rhombohedral As₂Te₃, uniaxially strained by -3% along [0001]; CHGNet 0.3.0+D3(BJ) (machine-learned potential) (remark: without LO-TO splitting); top optical phonon: 196 cm⁻¹ [experimental value: unstrained As2Te3 (R-3m): highest zone-centre phonon 198.3 cm⁻¹ (powder, 295 K, Raman scattering)]
NaSeTeY [I2₁2₁2₁], -0.8% equibiaxial strain in (001); DFT (PBEsol) (remark: doubtful: it relaxed to a cell whose proportions differ from the given one's by over 8%; without LO-TO splitting); top optical phonon: 233 cm⁻¹
open-framework Si (Si24) [Cmcm], -1.6% uniaxial strain along [010]; HSE06 hybrid DFT (remark: without LO-TO splitting); top optical phonon: 557 cm⁻¹ [experimental value: unstrained Si (diamond cubic, Fd-3m): highest zone-centre phonon 520 cm⁻¹ (single crystal, micro-Raman)]
rock-salt CaO [Fm-3m], -1% biaxial strain in the (110) plane; DFT (PBEsol) (remark: without LO-TO splitting); top optical phonon: 301 cm⁻¹ [experimental value: unstrained CaO (Fm-3m): highest zone-centre phonon 295 cm⁻¹ (infrared dielectric response)]
stannite Cu₂SiTe₄Zn [I-42m]; PET-OMat-S+D3(BJ) (machine-learned potential) (remark: without LO-TO splitting); top optical phonon: 357 cm⁻¹
AlGaIn₂P₄ [P3m1]; DFT (PBEsol) (remark: without LO-TO splitting); top optical phonon: 431 cm⁻¹
MgO₃Pd [P6₃22]; DFT (PBEsol) (remark: without LO-TO splitting); top optical phonon: 609 cm⁻¹
In₇P₆Sb [R3m], sheared by +1.5% between the [1-100] and [11-20] axes; PET-OMAD-S (machine-learned potential) (remark: without LO-TO splitting); top optical phonon: 324 cm⁻¹
SSe₂TeZr₂ [P3m1]; r²SCAN+rVV10 (remark: without LO-TO splitting); top optical phonon: 304 cm⁻¹
M'-LuO₄Ta [P2/c]; PET-OMAD-S (machine-learned potential) (remark: without LO-TO splitting); top optical phonon: 760 cm⁻¹
L12 TaRh3 [Pm-3m], -1.2% uniaxial strain along [001]; DFT-LDA (remark: without LO-TO splitting); top optical phonon: 236 cm⁻¹
Ag₂Br₂Cl₄InLi [P1]; DFT (PBEsol) (remark: without LO-TO splitting); top optical phonon: 255 cm⁻¹